According to MACE-MPA-0+D3(BJ) (machine-learned potential), zinc metasilicate [R3m] has a volume of 10 Å³ per atom. In experiments on ZnSiO3 (C2/c), the volume is 11.05 Å³/atom (diffraction).